Simulation summary

| Formula | Symmetry | Case | experiment | Functional | Remark | Computed direct gap E$_g$,dir [eV] |
|---|---|---|---|---|---|---|
| ZnCdBi4O12 | Pm | +0.8% biaxial strain in the (100) plane | - | RPBE | doubtful: the gap is so narrow that the bands may be crossed or inverted | 0.054 |
| ordered AlAs$_{0.5}$Sb$_{0.5}$ | P-4m2 | - | - | PBE0 | - | 2.616 |
| ordered Sn$_{0.5}$Si$_{0.5}$O$_2$ | Cmmm | - | - | DFT (PBE) | - | 1.786 |
| ZrSe2 | - | sheet | - | HSEsol | - | 1.826 |
| ordered In$_{0.25}$Sc$_{0.75}$N | I4/mmm | on the lattice of YSc3N4 | - | DFT (PBEsol) | - | 0.642 |
| CdGa$_4$O$_8$Zn | F-43m | on the lattice of CdZnIn4O8 | - | DFT (PBE) | - | 1.006 |
| wurtzite ZnSe | P63mc | - | band gap 2.87 eV (at 15 K, by transmission spectroscopy, on a single crystal) | DFT (PBEsol) | - | 1.064 |
| trigonal Se | - | +1% biaxial strain in the (0001) plane | unstrained Se (P3221): smallest direct gap 1.95 eV (at an unstated temperature) | PBE+D3(BJ) | - | 0.610 |
| HfSTe | - | 2D form | - | HSE06 hybrid DFT | - | 1.048 |
| C$_2$HfSn | P3m1 | - | - | DFT (PBE) | - | 1.193 |
| zinc-blende AlN | - | - | AlN (F-43m): smallest direct gap 5.93 eV (film, spectroscopic ellipsometry) | PBE+D3(BJ) | - | 4.113 |
| NiPSe3 | C2/m | - | optical gap 1.2 eV | DFT (PBE) | - | 0.573 |